First-principles data

crystal & space group & theory & remark & atomic volume [Å^3/atom] & expt. \\
\hline
ScBiO3 & P21/c & SevenNet-0 (machine-learned potential) & - & 14 & ScBiO3 (C2): volume = 13.73 Å³/atom (diffraction) \\
TiLa₂N₂TeS & I4mm & SevenNet-l3i5 (machine-learned potential) & - & 21 & - \\
Ru2PtGa3 & P4/mmm & r²SCAN & - & 14 & - \\
BaCuAlSi₂ (barium copper aluminum silicide) & I4̄m2 & GGA-PBEsol & - & 19 & - \\
intermetallic Ta₄TiV₃Fe₄ & P2/m & PET-OMat-S (machine-learned potential) & - & 14 & - \\
intermetallic TiAu₃Zn₂ & P4/mmm & r²SCAN & - & 16 & - \\
In3AlAs4 & Fmm2 & r²SCAN & - & 27 & - \\
CsKPdH₆ (cesium potassium palladium hydride) & F4̄3m & HSE & - & 18 & - \\
intermetallic Zr₂RuRh & Amm2 & GGA-PBEsol & - & 17 & - \\
ordered Ga₀.₂₅In₀.₇₅Sb₀.₇₅As₀.₂₅ & Pm & MACE-MPA-0+D3(BJ) (machine-learned potential) & - & 32 & - \\
ordered Ge₀.₃₇₅Sn₀.₆₂₅ & I4̄2m & SevenNet-l3i5 (machine-learned potential) & - & 31 & - \\
intermetallic Hf₃Ru₂Ni & P4/mmm & HSE & - & 17 & - \\
V6CrOs5 & Immm & r²SCAN & - & 13 & - \\
ordered BaAu₃Si₀.₅Ge₀.₅ & P4mm & SOGGA & - & 22 & - \\
intermetallic Cu₃AuAg₆ & C2 & r²SCAN & - & 16 & - \\
intermetallic V₅Mo₃ & P4/mmm & GGA-PBEsol & - & 14 & - \\
Hf3Nb3B4 & Amm2 & mBEEF & - & 13 & - \\
BaUTe₄ (barium uranium telluride) & C2/m & GGA-PBEsol & - & 33 & - \\
B2 NiAl & Pm-3m & r²SCAN & - & 12 & volume = 11.96 Å³/atom (diffraction) \\
intermetallic Ca₂AgCu₂ & C2/c & r2SCAN+D3(BJ) & - & 21 & - \\
CaZnW₂O₈ (calcium zinc tungsten oxide) & I4̄ & r²SCAN & - & 12 & - \\
intermetallic Ta₃TiRh₄Cu₁₆ & P4̄3m & PET-OMat-S (machine-learned potential) & - & 13 & - \\
intermetallic AuAg₅Zn₆ & C2/m & r²SCAN & - & 16 & - \\
BaPbZr2O6 & R3 & r²SCAN & - & 16 & - \\
Au8InSn2 & C2/m & GGA-PBEsol & - & 19 & - \\
ScRhSi3 & Cmmm & PET-OMAD-S (machine-learned potential) & - & 16 & - \\
W2Pt6Cu3Ag & I4mm & EAM (force field) & - & 15 & - \\
chalcopyrite CdSiSb₂ & - & HSE & - & 30 & - \\
ReMoS₂Te₂ & Cm & HSE06+D3(BJ) & - & 20 & - \\
intermetallic CoAgAl₂ & Cmme & EAM (force field) & doubtful: it relaxed to a cell whose proportions differ from the given one's by over 8% & 15 & - \\
Ta₃Ga₂N (tantalum gallium nitride) & P4₁32 & PET-MAD-S 1.6 (machine-learned potential) & - & 14 & - \\
ScSbO4 & P21/c & SevenNet-l3i5 (machine-learned potential) & - & 12 & - \\